Calculated properties

Calculations on the (110) facet of AgBPt₂ [P2₁/m] (12.5 Å thick layer) with r²SCAN yield a mean density of states in a window of roughly ±0.2 eV centred on EF of 0.290 states/eV per atom. Calculations on an isolated sheet of Hf₂Se₄TaTe₂ [C2/m] (2-layer) with rVV10 yield a cleavage energy Ecl of 0.41 J/m2. Calculations on Bi₂OS₂ [C2/m] with rVV10 yield a CBM effective mass of 0.25 m₀. Calculations on the (110) surface of W8Ru [I4/mmm] (13.3 Å film) with r²SCAN yield a mean density of states in a window of roughly ±0.2 eV centred on EF of 0.835 states/eV per atom. Calculations on ordered In₀.₇₅Al₀.₂₅Sb [P3m1] with HSE yield a calculated energy band gap of 0.67 eV. With r²SCAN, we obtain for orthorhombic Ba2SiO4 [Pnma] a unit-cell edge length a of 7.521 Å, a b of 5.802 Å and a unit cell dimension c of 10.26 Å. As measured, it has a = 7.507, b = 5.811, c = 10.22 Å (powder XRD, on the paper's own axes). Calculations on a neutral S vacancy defect (next to 3 Ta) in S₄TaW [P6̄m2] (24-atom supercell) with optB88-vdW yield a mean density of states in a window of roughly ±0.4 eV centred on EF of 0.233 states/eV per atom. Calculations on the (100) surface of Zr3Se2 [I4/mmm] (3.7 Å film) with r2SCAN+SOC (remark: doubtful: it includes the strain energy of another functional's geometry) yield an E_surf of 1.64 J/m2. Calculations on a neutral Cu vacancy defect (site 1 of 3) in AlCu₂InO₄ [C2/m] (32-atom supercell) with HSE yield a calculated maximum bandgap in the neighbourhood of the Fermi energy of 1.816 eV, a calculated energy of the lowest unoccupied state relative to the highest occupied state of 0.091 eV, a net magnetic moment of the simulation cell (spin only) of 1 μB and a maximum local spin moment of 0.380 μB. With HSE, we obtain for a neutral Ge vacancy defect (site 1 of 4) in GaGe₅Mn₆Sc [P6̄m2] (39 atoms per supercell, pure elements as reference) (remark: doubtful: it includes the strain energy of another functional's geometry) an energy of formation of 1.25 eV. Calculations on N replacing O (next to 1 V) in O₁₀TaV₃ [P4̄m2] (10% N substitution) with r2SCAN+D3(BJ) yield a unit-cell edge length a of 6.639 Å and an atomic volume change ΔΩ/Ω0 of -0.551 %. With SOGGA, we obtain for the (10-10) surface of SnSiGe2 [P-3m1] (3.6 Å film, hydrogen-capped) a calculated energy band gap of 1.16 eV. Calculations on PbTe₂ [Pa3̄] with HSE yield a calculated energy band gap of 0.74 eV. With GGA-PBEsol, we obtain for Se replacing As (4-fold site) in AsBa₃P [Cmmm] (1 out of 6) (remark: doubtful: it relaxed to a cell whose proportions differ from the given one's by over 8%) a substitution energy of -1.35 eV. With r²SCAN, we obtain for the (010) facet of Co₂La₂Mg [Immm] (11.4 Å thick layer) a mean distance to the closest neighbouring atom of 2.499 Å, a geometric slab thickness excluding atomic radii of 9.416 Å and a shortest nearest-neighbor distance of 2.190 Å. Calculations on CdZnIn4O8 [R3m] with HSE yield a calculated maximum bandgap in the neighbourhood of the Fermi energy of 2.045 eV and a calculated energy of the lowest unoccupied state relative to the highest occupied state of 2.045 eV. Calculations on Be replacing Ga (site 2 of 3) in As₃Ga₂In [Pmm2] (1 out of 8) with DFT-LDA yield a calculated energy of the lowest unoccupied state relative to the highest occupied state of 0.000 eV. With r²SCAN, we obtain for Al substituting for Sn (site 1 of 2) in Ba2AuSn3 [Fmmm] (1 in 12) a mean density of states in a window of roughly ±0.4 eV centred on EF of 0.371 states/eV per atom. Calculations on the (100) facet of GaMnNiPd [I4̄m2] (5.7 Å thick layer) with HSE (remark: doubtful: it includes the strain energy of another functional's geometry) yield an E_surf of 1.53 J/m2. With GGA-PBEsol, we obtain for the (100) facet of copper(II) tantalate [Imm2] (8.5 Å thick layer) an EA of 6.50 eV. Calculations on the (110) facet of Cs₂Ni₃S₄ [Fmmm] (5.0 Å thick layer) with GGA-PBEsol yield a maximum local spin moment of 0.581 μB. Calculations on an isolated sheet of stibnite antimony sulfide [Pnma] (2-layer) with HSE06@PBE yield an ionization energy of 5.83 eV. With HSE, we obtain for Ga replacing Zn (site 3 of 3) in SrZn₁₁ [I4₁/amd] (1 out of 22) a substitution energy of 0.09 eV. Calculations on the (112̄0) facet of CuGaLaPd [R3m] (4.3 Å thick layer) with r²SCAN yield an E_vac − EF of 3.78 eV.